Compound  Symmetry  Case  Theory  Result  measured
triclinic CuWO₄  -  -  BEEF-vdW  elastic constant C33 141 GPa; elastic constant C44 62.6 GPa; elastic constant C66 57.6 GPa  -
cubic intermetallic HfPtSn  F-43m  -  vdW-DF-cx  volume 21.0 Å³ per atom  volume 20.94 Å³/atom (diffraction)
tetragonal BiOBr  -  at the r2SCAN+rVV10 geometry  G0W0 from PBE  theoretical least direct gap 3.73 eV  smallest direct gap 3.0 eV (293 K, optical absorption)
monoclinic potassium indium sulfide KInS₂  C2/c  at the r2SCAN+rVV10 geometry  B3LYP  theoretical least direct gap 3.52 eV  -